Calculated properties

- cubic yttrium platinum antimonide in No. 216: GW (G0W0@PBE) calculated band gap 0.74 eV [measured: band gap 0.16 eV (high-temperature resistivity)]
- wurtzite MgTe in P63mc: HSE06 calculated band gap 3.28 eV [measured: band gap 3.49 eV (β, wurtzite, direct)]
- Al4SbAs3 in P-43m: PBE0 calculated band gap 2.05 eV
- tetragonal lanthanum oxychloride in No. 129, at 4.5 GPa: GW (G0W0@PBEsol) calculated band gap 6.08 eV
- zinc blende cadmium sulfide in No. 216: GW (G0W0@PBE) calculated band gap 1.94 eV [measured: band gap 2.4 eV (zincblende, 300 K, direct)]
- antifluorite Li2S in Fm-3m, at 15 GPa: WC calculated band gap 2.94 eV
- tetragonal ordered Sc₀.₅In₀.₅N in No. 123, under biaxial strain of -3% in the (001) plane: WC calculated band gap 0.51 eV
- defect chalcopyrite zinc aluminum selenide: HSE06@PBE calculated band gap 3.22 eV [measured: band gap 3.52 eV (13 K, optical energy gap)]